First-principles data

formula & space group & case & functional & result & experiment \\
\hline
hexagonal RbPbIO$_6$ & P6$_3$22 & - & r2SCAN with independent particles and HSE06's gap & Abbe value 23.7; polarization-dependent absorption edge shift 0.00 eV; high-frequency dielectric constant ε$_∞$ in the independent-particle approximation 3.20; theoretical maximum solar cell efficiency for a film 500 nm thick 0.6 %; α(589 nm) 0.00 per μm & - \\
La6WO12 & R-3 & - & r2SCAN+rVV10 & formation energy per atom -3.56 eV per atom & La6WO12 (phase not stated): formation enthalpy -6412 kJ/mol, or -3.4977 eV/atom \\
monoclinic strontium yttrium scandium telluride (SrYScTe$_4$) & P2/m & - & r2SCAN+rVV10 & net magnetization 0.00 Bohr magnetons per atom & - \\
211 MAX phase Nb$_2$AlC & - & - & anisotropic Eliashberg theory in r2SCAN & Tc within anisotropic Migdal-Eliashberg theory at the r2SCAN level 0.2 K & superconducting temperature 0.44 K (roughly) \\
monoclinic calcium gallium arsenide (CaGa$_2$As$_2$) & P2/m & - & r2SCAN & density ρ 4.79 g cm⁻³; E$_{hull}$ (compound itself excluded from the hull) 8 meV per atom; atomisation energy per atom 3.47 eV per atom & CaGa2As2 (trigonal): density 4.793 g/cm³ (200 K, calculated from X-ray cell) \\
trigonal strontium magnesium antimonide (SrMg$_2$Sb$_2$) & P-3m1 & - & HSE06 & 300 K lattice thermal conductivity (LTC) along a from the Peierls–Boltzmann equation using HSE06 7.08 W m-1 K-1; BTE-calculated LTC along the b axis at 300 K using HSE06 7.08 W m-1 K-1; lattice thermal conductivity along the c axis at 300 K (BTE, HSE06) 6.46 W m-1 K-1; phonon MFP at 50% of cumulative κ$_L$ at 300 K from the HSE06 Boltzmann transport equation 40.0 nm; Tr(κ$_L$)/3 of the isotope-pure crystal at 300 K from the phonon Boltzmann equation with HSE06 6.99 W m-1 K-1; 4ph share of the total scattering rate of heat-carrying phonons at 300 K (HSE06 phonon BTE) 12.0 % & - \\
Bi3MgO6 & R-3 & - & r2SCAN+rVV10 & largest site-resolved magnetic moment 0.14 Bohr magnetons; magnetisation μ$_{0M}$ 0.08 T; Fermi-level spin polarization magnitude 91 %; energy of the lowest non-ferromagnetic order relative to the ferromagnetic state 6 meV per magnetic atom & - \\
tetragonal zirconium telluride (ZrTe$_4$) & P4/mcc & - & r2SCAN & phonon mean free path at 50% cumulative lattice thermal conductivity at 300 K (BTE, r2SCAN) 51.6 nm; four-phonon scattering fraction for heat-carrying modes at 300 K from the Boltzmann transport equation with r2SCAN 3.5 % & - \\
cubic palladium silicide (PdSi$_{64}$) & P-43m & - & r2SCAN & aa component of the lattice thermal conductivity tensor at 300 K (BTE with r2SCAN force constants) 7.67 W m-1 K-1; b-axis lattice thermal conductivity at 300 K from the Boltzmann transport equation with r2SCAN 7.67 W m-1 K-1; phonon thermal conductivity along the c axis at 300 K from r2SCAN Boltzmann transport calculations 7.67 W m-1 K-1; phonon mean free path at 50% cumulative lattice thermal conductivity at 300 K (BTE, r2SCAN) 11.1 nm; isotopically pure average lattice thermal conductivity at 300 K (r2SCAN, BTE) 7.83 W m-1 K-1; four-phonon scattering fraction for heat-carrying modes at 300 K from the Boltzmann transport equation with r2SCAN 7.1 % & - \\
cubic copper iridium telluride (CuIr$_2$Te$_4$) & Fd-3m & - & r2SCAN, with independent particles & imaginary refractive index k of the film at 365 nm 2.03; index of refraction of the film at 365 nm 2.41 & - \\
Ti3MoC3 & Cmcm & - & r2SCAN & formation energy per atom -0.76 eV per atom & - \\
AgZnInTe3 & C2221 & (110) surface & r2SCAN+rVV10 & E$_{surf}$ 0.47 J/m^2 & - \\